Within optB88-vdW, chalcopyrite CuGaTe2 (space group I-42d) (ε_[001] = +0.75%, uniaxial) is found to have a cell volume per atom of 29 Å³ per atom.
Within WC, AgInZr2 (space group Cmmm) is found to have an electronic DOS in a window of about ±0.4 eV centered on the Fermi energy of 0.807 states/eV per atom.
NbS2Se2Sn (space group P-3m1) was studied in optB88-vdW (remark: doubtful: it includes the strain energy of another functional's geometry), where its ΔE_f equals -0.6 eV atom⁻¹.
C4Si3Ti (space group P3m1) (ε_[0001] = +1.6%, uniaxial) was studied in MS-B86bl, where its cell volume per atom equals 11 Å³ per atom.
CdGaPt2 (space group P4/mmm) was studied in DFT-r2SCAN, where its cell volume per atom equals 16 Å³ per atom.
F3NSr3 (space group Pm-3m) was studied in DFT (LDA), where its ΔE_f equals -2.9 eV atom⁻¹.
Within DFT-r2SCAN, Zr4Cd (space group I4/mmm) is found to have a cell volume per atom of 23 Å³ per atom.
Bi2SSc3 (space group C2/m) was studied in DFT-r2SCAN, where its cell parameter a equals 7.066 Å, its b-axis lattice constant equals 12.32 Å, its c-axis lattice parameter equals 3.996 Å, its ρ equals 6.766 g/cm^3, its ⟨d_NN⟩ equals 2.796 Å and its mean S–neighbor distance (6 nearest neighbors) equals 2.748 Å.
TiSi2C3 (space group Pmm2) was studied in MS-B86bl (remark: doubtful), where its reciprocal of the direction-averaged inverse hole effective mass equals 1.037 m_0.
Co5Fe4 (space group I4/mmm) (constrained to the Fe4Pd5 lattice) was studied in MACE-MPA-0 (machine-learned potential) (remark: without LO-TO splitting), where its highest optical phonon frequency at Γ equals 146 cm-1.
Within DFT-PBEsol, Cd3In2GaSb3S3 (space group Cm) is found to have a shear modulus (VRH average) of 20.31 GPa, a VRH Young's modulus of 53.63 GPa, a maximum phonon frequency at Γ (simulation cell) of 295.9 cm-1, an energy of mixing ΔE_mix (reference states: CdGaSbS and CdInSbS, both in space group R3m) of -0.888 meV/atom, a Poisson's ratio ν_H in the Hill approximation of 0.320 and an aggregate compressional wave velocity V_P of 3.806 km/s.
AgCa (space group Cmcm) was studied in DFT (LDA), where its cell volume per atom equals 25 Å³ per atom. In the lab, AgCa (Cmcm) shows a volume of 27.22 Å³/atom (diffraction).